Compound  Symmetry  Case  Functional  Remark  Result  measured
BAs  P6$_3$/mmc, No. 194  -  GFN1-xTB (tight binding)  doubtful: it relaxed to a cell whose proportions differ from the given one's by over 8%  volume 12 Å³/atom  BAs (F-43m): volume 13.63 Å³/atom (diffraction)
bayerite (H$_3$AlO$_3$)  -  ε$_{biax}$ = -2% in the (100) plane  PBE+D3(BJ)  -  mean electron mass 0.43 m_e  -
PtAg2Cu3  Cm  +3% shear strain between [001] and [010]  GGA-PBEsol  -  mean distance to the nearest neighbour 2.594 Å; shortest distance from Cu to its first shell of neighbours 2.573 Å; longest distance from Cu to its first shell of neighbours 2.822 Å  -
In$_2$Ga$_2$PAs$_3$  R3m, No. 160  -  PET-OMat-S (machine-learned potential)  -  energy of formation -0.3 eV/atom  -
B1 GaAs  -  -  GGA-PBEsol  -  density 6.391 g/cm³; mean distance to the nearest neighbour 2.659 Å; lattice constant a 5.317 Å; shortest distance from Ga to another atom 2.659 Å  GaAs (F-43m): density 5.32 g/cm³ (semi-insulating)
Ru$_2$FeBi intermetallic  Fm-3m, No. 225  -  SevenNet-l3i5 (machine-learned potential)  -  lowest optical phonon at the zone centre (negative if imaginary) 74.45 cm⁻¹  -
SnGe$_7$Si$_4$  P3m1, No. 156  (0001) biaxial strain, ε$_∥$ = +3%, ε$_⊥$ = 0  GFN1-xTB (tight binding)  -  calculated band gap 0.0 eV  -
SnSi2CGe2  Imm2  -  r²SCAN  -  calculated smallest direct gap 0.588 eV  -
trigonal Te  P3121  +2% uniaxial strain along [11-20]  PBE+D3  -  lowest optical phonon at the zone centre (negative if imaginary) 77.74 cm⁻¹  -
wilkmanite (Ni3Se4)  C2/m  +3% biaxial strain in the (010) plane  GGA-PBE  -  lattice constant a 12.34 Å; lattice constant b 3.583 Å; lattice constant c 6.396 Å; density 6.698 g/cm³; mean distance to the nearest neighbour 2.445 Å; shortest distance from Ni to its first shell of neighbours 2.398 Å  Ni3Se4 (C2/m): a = 12.15 Å (powder, diffraction, on the paper's own axes); unstrained Ni3Se4 (wilkmanite, C2/m): density 6.96 g/cm³ (X-ray density)
PtPd intermetallic  Fd-3m, No. 227  -  GGA-PBE  doubtful  density of states within about 0.4 eV of the Fermi level 1.624 states/eV per atom  -
CCr$_2$  P-3m1, No. 164  -  GGA-PBEsol  -  lowest optical phonon at the zone centre (negative if imaginary) 270.9 cm⁻¹  -
niobium sulfide (NbS$_2$)  P4$_2$/mnm, No. 136  -  GGA-PBE  doubtful: it includes the strain energy of another functional's geometry  energy of formation -0.9 eV/atom  NbS2 (phase not stated): formation enthalpy -356 kJ/mol (298.15 K)
H$_2$ZrTeO$_6$  R-3, No. 148  under 16 GPa  r²SCAN  -  change in volume -6.096 %  -
LiNbO3-type FeTiO$_3$  -  -  GGA-PBEsol  -  net moment 0.0 μB/atom  -
TeMoO$_6$  P4/mmm, No. 123  under 1.5 GPa  GGA-PBEsol  doubtful: the average over energy may be far from the value at the Fermi level itself, and can even change the other way  density of states within about 0.2 eV of the Fermi level 0.126 states/eV per atom  -
Au4In7Sb  Amm2  +1.5% uniaxial strain along [010]  vdW-DF2  doubtful  density of states within about 0.4 eV of the Fermi level 0.328 states/eV per atom  -
SbAgSn$_2$In$_2$  P-6m2, No. 187  -  GGA-PBE  -  lattice constant a 5.261 Å; lattice constant c 6.515 Å; density 7.409 g/cm³; mean distance to the nearest neighbour 3.048 Å  -
ordered Hf$_{0.2}$Zr$_{0.8}$O$_2$  R-3m, No. 166  -  GGA-PBE  -  mean electron mass 0.87 m_e  -
GaAlN2  P3m1  -  MS2  -  volume 11 Å³/atom  -
glaserite-type K3NaSe2O8  P-3m1  +3% uniaxial strain along [1-100]  GGA-PBEsol  -  mean electron mass 0.55 m_e  -
tungsten sulfide (WS$_3$)  P4/ncc, No. 130  -  GGA-PBEsol  -  energy of formation -0.4 eV/atom  -
molybdenum rhenium selenide (MoReSe$_4$)  -  2D sheet, keeping the MoReS$_4$ lattice  DFT-LDA  -  density of states within about 0.2 eV of the Fermi level 0.369 states/eV per atom  -
ordered Mg$_{0.25}$Zn$_{0.75}$O  P3m1, No. 156  -  MACE-MPA-0 (machine-learned potential)  -  volume 12 Å³/atom  -
Al3As2P  P3m1  -  DFT-LDA  -  volume 22 Å³/atom  -
Cr3Si-type Nb$_3$Rh  -  -  LAK  -  calculated band gap 0.0 eV  band gap 0 eV (a metal, no gap)
tetragonal SrZrO3  I4/mcm  -3% uniaxial strain along [110]  PBE0@PBE  -  calculated band gap 6.2 eV  -
scandium bismuth iron oxide (ScBi$_2$FeO$_6$)  R3, No. 146  ε$_{biax}$ = -1% in the (0001) plane  GGA-PBEsol  not the ground state  volume 13 Å³/atom  -
barium indium telluride (BaIn$_2$Te$_4$)  -  2D sheet, keeping the BaBi$_2$Te$_4$ lattice  r²SCAN  -  electron affinity 5.1 eV  -
ordered HgS$_{0.8}$Se$_{0.2}$  Immm, No. 71  -  PET-MAD-S 1.6 (machine-learned potential)  -  lowest optical phonon at the zone centre (negative if imaginary) -146.2 cm⁻¹  -
sodium indium bromide (NaInBr$_4$)  P3m1, No. 156  uniaxial [11-20] strain of -0.5%  PBE+D3(BJ)  -  energy relative to the unstrained cell 0.042 meV/atom; uniaxial stress, positive in tension -0.096 GPa  -
chalcopyrite AgInSe$_2$  -  -  GGA-PBEsol  -  volume 27 Å³/atom  volume 27.27 Å³/atom (diffraction)